1. TiV3Sn2Ge2 in P3m1: r²SCAN (remark: doubtful) net magnetization 0.02 Bohr magnetons per atom
2. Na2ZnSiSe4 in I-4: r²SCAN cell volume per atom 25.5 Å3/atom
3. LaRhSi2 in Cmcm: SCAN (remark: doubtful: it includes the strain energy of another functional's geometry) enthalpy of formation -1.02 eV per atom
4. Mo3Al2 in P4/mbm: mBEEF near-Fermi-level density of states (DOS, window half-width ≈ 0.2 eV) 0.745 states/eV per atom
5. AuCu2Al in P4/mmm, on the lattice of PdCu2Al: HSE06 near-Fermi-level density of states (DOS, window half-width ≈ 0.2 eV) 0.226 states/eV per atom, average Fermi velocity 13.46 10⁵ m/s
6. HfZrWSe6 in P312: r2SCAN+rVV10 cell volume per atom 23.5 Å3/atom
7. Al8PAs3Sb4 in C2: optB88-vdW hole effective mass (harmonic mean over directions) 0.261 m_e
8. MgV3Fe8 in R3m, on the lattice of MgTa3Fe8: BEEF-vdW (remark: doubtful) near-Fermi-level density of states (DOS, window half-width ≈ 0.4 eV) 1.052 states/eV per atom, spin polarization P close to the Fermi level -24.56 %, largest local magnetic moment (spin contribution) 2.164 Bohr magnetons
9. W3Si2 in P4/mbm: r²SCAN length of lattice vector a 6.563 Å, c 3.314 Å, mass per unit volume 14.14 g/cm³, mean distance to the closest neighbouring atom 2.513 Å, shortest center-to-vertex distance in the W coordination polyhedron 2.529 Å, largest W–ligand distance in the first coordination shell 2.561 Å
10. SrHfSb2O8 in P-3, on the lattice of SrHfP2O8: LDA (remark: doubtful) hole effective mass (harmonic mean over directions) 1.960 m_e
11. Co6Ag in C2/m: r²SCAN near-Fermi-level density of states (DOS, window half-width ≈ 0.2 eV) 0.732 states/eV per atom, spin polarization P close to the Fermi level -64.57 %, largest local magnetic moment (spin contribution) 1.940 Bohr magnetons
12. Sc4Ag2TlAl in R-3m: BLYP (remark: doubtful: it includes the strain energy of another functional's geometry) enthalpy of formation -0.32 eV per atom
13. MoIr3Co2 in P-6m2: r²SCAN cell volume per atom 13.6 Å3/atom
14. FeSnPb in Ima2: mBEEF near-Fermi-level density of states (DOS, window half-width ≈ 0.2 eV) 0.519 states/eV per atom, spin polarization P close to the Fermi level -15.03 %, largest local magnetic moment (spin contribution) 2.487 Bohr magnetons
15. TaV2C2 in R-3m, +1.6% biaxial strain in the (11-20) plane, other dimensions held: PBEsol near-Fermi-level density of states (DOS, window half-width ≈ 0.2 eV) 0.565 states/eV per atom, strain energy E_s 9.509 meV/atom, mean in-plane stress σ_∥ (positive = tensile) 9.124 GPa
16. Cu2ZnGeS2Te2 in C2, +1.2% biaxial strain in the (001) plane: PBEsol strain energy E_s 2.057 meV/atom, mean in-plane stress σ_∥ (positive = tensile) 1.232 GPa
17. BaSr3Zr4O12 in P-42m: TASK calculated smallest direct gap 4.856 eV
18. Pd5AuBi4 in Immm: AM05 near-Fermi-level density of states (DOS, window half-width ≈ 0.2 eV) 0.469 states/eV per atom
19. C7H7FN2S in P-1, at 2 GPa: SCAN+rVV10 calculated smallest direct gap 3.575 eV
20. Sb3Te3O in P6_3/m: MACE-MPA-0 (machine-learned potential) Voigt–Reuss–Hill shear modulus 10.80 GPa, Young's modulus (Voigt–Reuss–Hill average) 29.47 GPa, c11 52.65 GPa, c12 25.76 GPa, c13 20.08 GPa, c33 95.15 GPa
21. Ba2RuBiO6 in Fm-3m: MVS (remark: not the ground state) hole effective mass (harmonic mean over directions) 0.216 m_e, largest local magnetic moment (spin contribution) 2.230 Bohr magnetons
22. UAu2 in Cmmm, +2% biaxial strain in the (001) plane: r2SCAN-L (remark: doubtful: the cells may be in different spin or electronic states, so their differences needn't come from the stated change) near-Fermi-level density of states (DOS, window half-width ≈ 0.4 eV) 1.255 states/eV per atom, largest local magnetic moment (spin contribution) 2.880 Bohr magnetons [measured: unstrained UAu2 (P6/mmm): ordered moment = 1 μB (for U, 2 K, magnetometry and neutron diffraction)]
23. Na2PbSiSe4 in I-42m: PET-OMat-S (machine-learned potential) enthalpy of formation -0.74 eV per atom
24. Ge4SnS2Se3 in R-3m: PET-OMat-S (machine-learned potential) bulk elastic modulus 54 GPa
25. Ti3Ru2Ir in I4/mmm, I4/mmm order with 67% unlike pairs: LDA near-Fermi-level density of states (DOS, window half-width ≈ 0.4 eV) 0.953 states/eV per atom
26. Ni5AgIn9 in P31m, +2% biaxial strain in the (0001) plane, other dimensions held: HSE06 calculated band gap E_g 0.00 eV
27. magnesium hexafluorozirconate in P4/mmm: LDA calculated band gap E_g 0.00 eV
28. Nb3AlN2 in P63/mmc, -1% biaxial strain in the (0001) plane: SevenNet-0 (machine-learned potential) cell volume per atom 13.2 Å3/atom
29. Cu4In2Sn in R-3m, at 3 GPa: r²SCAN near-Fermi-level density of states (DOS, window half-width ≈ 0.2 eV) 0.320 states/eV per atom
30. C8H26Al2N4 in P-1: r2SCAN+D3(BJ)-ATM cell volume per atom 8.3 Å3/atom
31. NiZrO3 in R-3: SevenNet-0 (machine-learned potential) (remark: without LO-TO splitting) maximum zone-center phonon frequency (no LO-TO splitting) 617 1/cm
32. V2Co3 in Cmcm: PET-OMat-S (machine-learned potential) enthalpy of formation -0.12 eV per atom